{"formula": "ordered SnS1.4Se0.6", "sg": "P3m1, no. 156", "xc": "BLYP", "calculated bandgap [eV]": 0.46, "measured": "SnS1.4Se0.6 (alloy, P-3m1): band gap = 1.8 eV (indirect absorption edge at 5-300 K)"}
{"formula": "FePt", "sg": "Imm2", "case": "+3.6% shear strain between [100] and [010]", "xc": "DFT-PBEsol", "calculated bandgap [eV]": 0.00, "measured": "unstrained FePt (P4/mmm): band gap = 0 eV (metallic, no gap)"}
{"formula": "GaScO3", "sg": "R-3", "case": "+1.5% uniaxial strain along [11-20]", "xc": "DFT (LDA)", "calculated bandgap [eV]": 4.19}
{"formula": "PbMgSSe", "sg": "P63mc, no. 186", "xc": "HSE06@PBE", "calculated bandgap [eV]": 1.90}
{"formula": "6H-SiC", "sg": "P63mc", "case": "+2.4% biaxial strain in the (11-20) plane", "xc": "HSE06@PBE", "calculated bandgap [eV]": 2.70, "measured": "unstrained SiC (6H, P63mc): band gap = 2.86 eV (298 K, indirect)"}
{"formula": "AuAlCl4", "sg": "C2/m, no. 12", "xc": "DFT (LDA)", "calculated bandgap [eV]": 1.53}
{"formula": "Au2CuSn3", "sg": "Cm", "xc": "DFT (LDA)", "calculated bandgap [eV]": 0.00}
{"formula": "GaB5N4P2", "sg": "Cm, no. 8", "case": "0.5 GPa", "xc": "DFT (LDA)", "calculated bandgap [eV]": 0.71}
{"formula": "SiGe", "sg": "R-3m", "case": "+0.5% biaxial strain in the (0001) plane", "xc": "PBE0@PBE", "calculated bandgap [eV]": 1.52, "measured": "Si0.5Ge0.5 (alloy, amorphous): optical gap = 1.45 eV (film, hydrogenated a-Si,Ge:H, about 50 at.% Ge, glow discharge, Tauc plot)"}
{"formula": "InGaSSe", "sg": "P3m1, no. 156", "xc": "DFT-HSE06", "calculated bandgap [eV]": 1.59}
{"formula": "SnAs2CSe5", "sg": "P3m1, no. 156", "xc": "DFT-HSE06", "remark": "doubtful: the gap is so narrow that the bands may be crossed or inverted", "calculated bandgap [eV]": 0.12}
{"formula": "antimony tetroxide", "sg": "Pna21, no. 33", "xc": "HSEsol", "calculated bandgap [eV]": 3.08, "measured": "band gap = 3.26 eV (powder, UV-vis absorption at room temperature)"}
{"formula": "BAlN2", "sg": "C2, no. 5", "xc": "HSE06@PBE", "calculated bandgap [eV]": 4.02}
{"formula": "PdAuSn8", "sg": "C222, no. 21", "case": "+2% isotropic strain within the (001) plane", "xc": "DFT-PBE", "calculated bandgap [eV]": 0.00}
{"formula": "WPBr", "sg": "P-6m2, no. 187", "case": "at the lattice parameters of WPI", "xc": "DFT-r2SCAN", "calculated bandgap [eV]": 0.00}
{"formula": "NbW6MoPt4", "sg": "Pm, no. 6", "case": "-1% isotropic strain within the (010) plane", "xc": "DFT-PBEsol", "calculated bandgap [eV]": 0.00}